Simulation summary

## AlSbO4 (#13)
r2SCAN+rVV10 results
volume: 9.9 Å³ per atom

## BaZn(BO3)F (#174)
r²SCAN results
volume: 13.6 Å³ per atom
observed: volume = 13.59 Å³/atom (diffraction)

## Hg2Al2Hf9N6 (#164)
r²SCAN results
volume: 14.8 Å³ per atom

## LiRu7 (#164)
r²SCAN results
volume: 13.8 Å³ per atom

## ZnHfN2 (#156)
r2SCAN+rVV10 results
volume: 12.0 Å³ per atom

## ZnInO(PO4) (#62)
r2SCAN+rVV10 results
volume: 11.9 Å³ per atom

## Sc2Sn3Cl12 (#6)
r2SCAN+rVV10 results
volume: 28.3 Å³ per atom

## IrSiAsP (#14)
r²SCAN results
volume: 16.7 Å³ per atom